DFT results

r²SCAN+rVV10 gives WO2Cl2 (Fmm2) a largest principal effective mass of holes of 4.80 m_0, an energy separation between the highest and second-highest valence bands at the VBM k-point of 0.42 eV, a smallest splitting between the lowest and next conduction bands near the conduction band minimum of 0.01 eV, a minimum splitting between the top two valence bands near the VBM of 0.02 eV, an energy of the lowest opposite-spin conduction state above the conduction band minimum of 0.00 eV and a splitting between the spin-up and spin-down valence band maxima of 0.00 eV.

r²SCAN+rVV10 predicts that RbInSBr<sub>2</sub> (Cmce, no. 64) has a crystal density of 4.00 g/cm3 and a cohesion energy of 3.18 eV/atom.

HSE06 predicts that delafossite copper gallium oxide has a calculated electronic band gap of 2.43 eV. Measurements on CuGaO2 (R-3m) find a band gap of 2.55 eV (powder, optical absorption).

HSE06 gives CeNF (R-3m, no. 166) a calculated electronic band gap of 2.12 eV.

r2SCAN predicts that BaSiN<sub>2</sub> (I-42d, no. 122) has a heat of formation of -1.26 eV/atom.

r2SCAN gives NbHSeS (P6<sub>3</sub>mc, no. 186) a DOS effective mass of electrons m<sub>de</sub> of 2.24 m_0, a smallest principal value of the conduction-band effective mass tensor of 0.57 m_0, a m*<sub>e</sub> along the heaviest axis of 0.79 m_0, an energy separation to the next conduction band at the CBM of 0.53 eV, a density of states effective mass of holes m<sub>dh</sub> of 2.68 m_0 and an effective hole mass m<sub>h</sub>* along the direction of smallest mass of 0.79 m_0.

r²SCAN, from the optical spectrum gives Ni<sub>3</sub>GaAl<sub>3</sub>Si<sub>2</sub> (I-4m2, no. 119) a Drude plasma energy ħω_p of 6.91 eV.

r2SCAN gives Cs2LaAcO4 (P-3m1) a heat of formation of -2.76 eV/atom.

optB86b-vdW predicts that Li<sub>2</sub>Cu<sub>3</sub>H (P-3m1, no. 164) has a heat of formation of -0.13 eV/atom.

r2SCAN gives MoAu2 (P6/mmm) a net magnetization of 0.00 μ_B/atom.

r2SCAN predicts that BaPdH<sub>3</sub> (Cmcm, no. 63) has a heat of formation of -0.33 eV/atom.

r2SCAN gives Zr<sub>6</sub>CuBi<sub>2</sub> (P-62m, no. 189) a calculated electronic band gap of 0.00 eV.

r2SCAN predicts that WFeP<sub>2</sub> (P6<sub>3</sub>/mmc, no. 194) has a calculated electronic band gap of 0.00 eV.

r2SCAN gives AsPO<sub>4</sub> (Cc, no. 9) an electronic contribution to the dielectric constant of 3.23, a lowest zone-center optical phonon frequency of 50 cm⁻¹ and an ω<sub>max</sub>(Γ) with LO–TO splitting of 1260 cm⁻¹.

HSE06 gives Rb<sub>2</sub>Zn<sub>3</sub>Te<sub>4</sub> (Ibam, no. 72) a calculated smallest direct gap of 2.62 eV, a crystal density of 4.77 g/cm3 and a signed distance to the hull of all other phases (positive above) of 5 meV atom⁻¹.

isotropic Eliashberg theory in PBEsol predicts that KRuAs (P4/nmm, no. 129) has an isotropic Migdal–Eliashberg critical temperature of 0.0 K.

r2SCAN gives Ba<sub>4</sub>Pd<sub>5</sub>Si<sub>3</sub> (R3, no. 146) a heat of formation of -0.69 eV/atom.

r2SCAN predicts that LaNiSiH (P3m1, no. 156) has a net magnetization of 0.00 μ_B/atom.

r2SCAN gives KSbO<sub>2</sub> (C2/c, no. 15) a V/N of 18.9 Å³ per atom.

HSE06 gives NaTiO(PO<sub>4</sub>) (Cc, no. 9) a calculated smallest direct gap of 4.84 eV.

r2SCAN gives K<sub>3</sub>BaMgSn (P4/nmm, no. 129) a V/N of 54.3 Å³ per atom.

r2SCAN predicts that Na<sub>3</sub>Sm<sub>2</sub>Tl<sub>4</sub> (I4/mmm, no. 139) has a heat of formation of -0.28 eV/atom.

r²SCAN+rVV10 predicts that CsLi<sub>2</sub>BaCl<sub>5</sub> (P4/mmm, no. 123) has a net magnetization of 0.00 μ_B/atom.

r2SCAN gives potassium borohydride (R3m, no. 160) (NM calculation) a calculated smallest direct gap of 6.54 eV.

Boltzmann equation in r²SCAN predicts that Li2SrTiO4 (I-42m) has a r2SCAN BTE coherent share of κ<sub>lat</sub> at room temperature of 7 %, an average κ<sub>L</sub> (r2SCAN, 300 K) of 4.9 W/m-K, a max-to-min anisotropy ratio of the phonon thermal conductivity at room temperature from r²SCAN BTE calculations of 1.05, a lowest principal lattice thermal conductivity at room temperature from the phonon Boltzmann equation with r2SCAN force constants of 4.76 W/m-K and a mean relative phonon linewidth at room temperature (BTE, r2SCAN) of 2.4 %.

GW (G0W0@r²SCAN) predicts that Mg3P2 (R-3c) has a calculated electronic band gap of 2.40 eV. In the lab, Mg3P2 (Ia-3) shows a band gap of 1.6 eV (approximate value).

r²SCAN+U predicts that Sm<sub>2</sub>CoAlO<sub>6</sub> (R-3, no. 148) has a r2SCAN+U full-QHA orientation-averaged linear expansion coefficient α<sub>L</sub>(300 K) of 8.8 10⁻⁶/K and a percentage of the positive CTE contribution offset by negative-Grüneisen modes at room temperature (r2SCAN+U) of 0.0 %.

DD-r²SCANH with spin-orbit coupling predicts that RbAu<sub>3</sub>Se<sub>2</sub> (P-3m1, no. 164) has a calculated electronic band gap of 2.11 eV.

PBEsol gives ThBiSb (P4/nmm, no. 129) an ω<sub>ln</sub> of 9.7 meV and a λ × mean-squared phonon energy of 33 meV².

r²SCAN+rVV10 gives ordered Hg<sub>0.5</sub>Zn<sub>0.5</sub>S (I-42d, no. 122) a heat of formation of -0.58 eV/atom.

r2SCAN gives SrCd7P (I4mm) a net magnetization of 0.00 μ_B/atom.

a learned potential, quasi-harmonic to first order, on a structure that the potential relaxed and DFT didn't gives NbNi4Ga4 (P63/mmc) a MLIP-predicted CLTE at room temperature, averaged over the three axes of 11.7 10⁻⁶/K, a MLIP-predicted mean CLTE, 300 K to 1000 K of 12.3 10⁻⁶/K, a MLIP-predicted mode-averaged Gruneisen parameter at room temperature of 1.85, a (∂P/∂T)_V at room temperature from a machine-learned interatomic potential of 5.22 MPa/K, a MLIP-predicted coefficient of thermal expansion α<sub>a</sub> at room temperature of 13.3 10⁻⁶/K and a linear thermal expansion coefficient along the b axis at room temperature from a machine-learned potential of 13.3 10⁻⁶/K.